DFT results

* indium monobismuthide in P4/nmm: r2SCAN V/N 31.6 Å^3/atom; vs experiment: volume 29.88 Å³/atom (diffraction)
* ZrNb2N4 in C2/c, no spin: r2SCAN V/N 12.4 Å^3/atom
* KNiO2 in C2/c: r²SCAN+U V/N 17.8 Å^3/atom
* Mg3NiAlMo6N12 in P312: r2SCAN V/N 9.8 Å^3/atom
* Fe3O4F in Cmcm: r2SCAN V/N 11.8 Å^3/atom
* Cu3Ga2Sb3 in P3: r²SCAN+rVV10 V/N 23.2 Å^3/atom
* lutetium tellurate in P2/c, non-spin-polarized: r2SCAN V/N 12.1 Å^3/atom
* ZrMo2O6 in Pbcn: r2SCAN V/N 11.5 Å^3/atom